Calculated properties

When Zr2S2SeTe (space group P3m1) is calculated with r²SCAN+rVV10 (remark: doubtful: it includes the strain energy of another functional's geometry), the formation energy per atom is -1.57 eV atom⁻¹.
We ran DFT-LDA on WZr2SnSe8 (space group P3m1) (remark: doubtful: it includes the strain energy of another functional's geometry) and found that its formation energy per atom is -0.77 eV atom⁻¹.
We ran SevenNet-0 (machine-learned potential) on WBiBr (space group P-6m2) (remark: doubtful: it includes the strain energy of another functional's geometry) and found that its formation energy per atom is 0.36 eV atom⁻¹.
When ReWTaP3 (space group Cm) is calculated with LAK (remark: doubtful: it includes the strain energy of another functional's geometry), the formation energy per atom is -0.45 eV atom⁻¹.
When CrCdTe2 (space group R3m) is calculated with PET-OMat-S (machine-learned potential), the formation energy per atom is -0.14 eV atom⁻¹.
We ran r²SCAN+rVV10 on SnCdSSe (space group P4/mmm) and found that its formation energy per atom is -0.55 eV atom⁻¹.
When SnGe4Se5 (space group Cm) is calculated with MACE-MPA-0 (machine-learned potential), the formation energy per atom is -0.26 eV atom⁻¹.
We ran DFT (r2SCAN) on Ni3CoGe2Si2 (space group Pm) (remark: doubtful: it includes the strain energy of another functional's geometry) and found that its formation energy per atom is -0.35 eV atom⁻¹.
When Sn3Ge5Si4 (space group P3m1) is calculated with PET-MAD-S 1.6 (machine-learned potential), the formation energy per atom is 0.11 eV atom⁻¹.
When Pb4Ag3InNa8 (space group P-6m2) is calculated with PET-MAD-S 1.6 (machine-learned potential), the formation energy per atom is -0.16 eV atom⁻¹.
We ran PW91 on NiTiZr2Si4 (space group Pm) (remark: doubtful: it includes the strain energy of another functional's geometry) and found that its formation energy per atom is -0.60 eV atom⁻¹.
When NiRh5 (space group P-6m2) is calculated with TPSS, the formation energy per atom is 0.07 eV atom⁻¹.
We ran DFT (PBE) on Al4CoCd (space group Pmma) (remark: doubtful: it includes the strain energy of another functional's geometry) and found that its formation energy per atom is -0.18 eV atom⁻¹.
We ran revPBE on Pb2ZrTiO6 (space group P4/mmm) (remark: doubtful: it includes the strain energy of another functional's geometry) and found that its formation energy per atom is -2.17 eV atom⁻¹.
When RuW7 (space group P-4m2) is calculated with DFT (PBE), the formation energy per atom is 0.15 eV atom⁻¹.
We ran PET-OMat-S (machine-learned potential) on CuRuLa2Sb4 (space group P-4m2) and found that its formation energy per atom is -0.63 eV atom⁻¹.
We ran SCAN on Cd4PbS5 (space group I4/mmm) (remark: doubtful: it includes the strain energy of another functional's geometry) and found that its formation energy per atom is -0.63 eV atom⁻¹.
We ran MACE-MPA-0+D3(BJ) (machine-learned potential) on Cd4Hg2SeS5 (space group P3m1) and found that its formation energy per atom is -0.50 eV atom⁻¹.
We ran revTPSS on Co6WTa (space group Fm-3m) and found that its formation energy per atom is -0.14 eV atom⁻¹.
Measurements on Ni2SiO4 (Fd-3m) find a formation enthalpy of -1390 kJ/mol (powder, 298.15 K). We ran DFT-LDA on Ni2SiO4 (space group Fd-3m) (ferromagnetic configuration) (remark: doubtful: it includes the strain energy of another functional's geometry) and found that its formation energy per atom is -1.75 eV atom⁻¹.
When Ag4Se3 (space group R-3m) is calculated with WC (remark: doubtful: it includes the strain energy of another functional's geometry), the formation energy per atom is 0.07 eV atom⁻¹.
When ZnMgO2 (space group P3m1) (P3m1 ordered phase, 33% dissimilar pairs) is calculated with SevenNet-0 (machine-learned potential), the formation energy per atom is -2.07 eV atom⁻¹.
We ran PET-OMAD-S (machine-learned potential) on Bi5SbS6 (space group P3m1) (remark: doubtful: it includes the strain energy of another functional's geometry) and found that its formation energy per atom is -0.28 eV atom⁻¹.
In the lab, PtK2F6 (P-3m1) shows a formation enthalpy of -2055 kJ/mol (at 298 K, by solution calorimetry). When PtK2F6 (space group P-3m1) is calculated with DFT (PBE), the formation energy per atom is -2.16 eV atom⁻¹.
We ran DFT (PBE) on VCr4CuS8 (space group F-43m) (remark: not the ground state) and found that its formation energy per atom is -0.67 eV atom⁻¹.
When Ge4SSeTe2 (space group Pm) is calculated with AM05, the formation energy per atom is -0.12 eV atom⁻¹.
When zinc-blende SnC is calculated with DFT-LDA (remark: doubtful: it includes the strain energy of another functional's geometry), the formation energy per atom is 0.85 eV atom⁻¹.
We ran DFT-LDA on Sn2GeC (space group P3m1) (remark: doubtful: it includes the strain energy of another functional's geometry) and found that its formation energy per atom is 0.70 eV atom⁻¹.
We ran MACE-MPA-0 (machine-learned potential) on AuSbSn2O6 (space group Pmm2) and found that its formation energy per atom is -1.16 eV atom⁻¹.
When Ge3STe2 (space group P-3m1) is calculated with WC, the formation energy per atom is -0.17 eV atom⁻¹.
When InAu4Sb (space group C2) is calculated with DFT (PBEsol), the formation energy per atom is -0.03 eV atom⁻¹.
We ran SevenNet-l3i5 (machine-learned potential) on Bi4AsO4Br (space group C2/m) and found that its formation energy per atom is -0.90 eV atom⁻¹.